Crystal, Symmetry, System, Method, Remark, Highest optical phonon frequency at Γ [1/cm], expt.
HfTiSnO₆, "P312, no. 149", -, r2SCAN, without LO-TO splitting, 729, -
AgCNS, "Pnnm, no. 58", -, PBEsol, without LO-TO splitting, 2144, "AgCNS (C2/c): highest zone-centre phonon = 2150 cm⁻¹ (powder, Raman)"
Ni3AgN, Pm-3m, -3% biaxial strain in the (001) plane, PBEsol, without LO-TO splitting, 646, -
tellurium disulfide, "C2, no. 5", "+4.5% shear, axes [001] and [010]", PET-MAD-S 1.6+D3(BJ) (machine-learned potential), doubtful: it relaxed to a cell whose proportions differ from the given one's by over 8%; without LO-TO splitting, 413, -
CaLaAgGa, "F4̄3m, no. 216", keeping the CaLaCuGa lattice, HSE06, without LO-TO splitting, 184, -
Mo₃Ag, "Cmmm, no. 65", -, PBEsol, without LO-TO splitting, 253, -
ordered In₀.₆Ga₀.₄As₀.₂Sb₀.₈, "R3m, no. 160", -0.75% uniaxial strain parallel to [0001], SOGGA, without LO-TO splitting, 241, -
Ca4N2ClI, R-3m, -1.2% biaxial strain in the (11-20) plane, PBEsol, without LO-TO splitting, 491, -
Ba2SrMn2O8, R-3m, -1.5% biaxial strain in the (0001) plane, MACE-MPA-0 (machine-learned potential), without LO-TO splitting, 840, -
LaCu₂Ga₃, "P6/mmm, no. 191", (101̄0) in-plane biaxial strain of +1.6%, PBEsol, without LO-TO splitting, 248, -
LaYAgMg, "P4mm, no. 99", -, PBEsol, without LO-TO splitting, 216, -
Cd₃Zn₃S₂Te₄, "P3m1, no. 156", "+1.12% shear, axes [11̄00] and [0001]", r2SCAN, without LO-TO splitting, 313, -
ordered Hg₀.₅Mg₀.₅Se₀.₇₅Te₀.₂₅, "P4̄m2, no. 115", -, LDA, without LO-TO splitting, 292, -
Y₄Te₃, "R3̄m, no. 166", -, PET-OMAD-S (machine-learned potential), without LO-TO splitting, 190, -
PtZr₂S₃Se₃, "P3m1, no. 156", -, rVV10, without LO-TO splitting, 310, -
Sr₂AgSn₃, "Cm, no. 8", -, HSE06, without LO-TO splitting, 145, -
Nb2RuNi, P4/mmm, -, BEEF-vdW, without LO-TO splitting, 246, -
rock-salt hafnium monocarbide, -, (111) in-plane biaxial strain of +3%, HSE06, without LO-TO splitting, 387, -
CsAgSnCl₆, "P312, no. 149", -, LDA, without LO-TO splitting, 289, -
ordered Ge₀.₅Si₀.₅C, "R3m, no. 160", +0.5% uniaxial strain parallel to [0001], PBEsol, without LO-TO splitting, 919, -
ScHf₃Zr₂, "P6̄2m, no. 189", -, PBEsol, without LO-TO splitting, 218, -
KGeO₆I, "P312, no. 149", +2.4% uniaxial strain parallel to [11̄00], PBEsol, without LO-TO splitting, 689, -
InGaSe2I2, Cm, -0.75% biaxial strain in the (010) plane, rVV10, without LO-TO splitting, 238, -
FrCdCl₃, "Pm3̄m, no. 221", -, PBEsol+D3(BJ)+SOC, without LO-TO splitting, 247, -